Simulation summary

At the MACE-MPA-0 (machine-learned potential) level, NbBiK$_{2}$S$_{6}$ in P4/m, no. 83 (at 6 GPa) shows a volume of 22.7 Å³/atom.

According to DFT (PBE), monoclinic ZrO$_{2}$ in P2$_{1}$/c, no. 14 (-1.6% biaxial strain in the (100) plane) has a volume of 11.8 Å³/atom. When unstrained ZrO2 (P21/c) is measured, the volume is 11.72 Å³/atom (diffraction).

According to PET-MAD-S 1.6 (machine-learned potential), WC-type NbN (+2% uniaxial strain along [1-100]) has a volume of 11.1 Å³/atom. Measurements on unstrained NbN (P-6m2) find a volume of 10.44 Å³/atom (diffraction).

According to DFT (PBEsol), SnZrSr$_{2}$O$_{6}$ in Pmm2, no. 25 has a volume of 13.8 Å³/atom.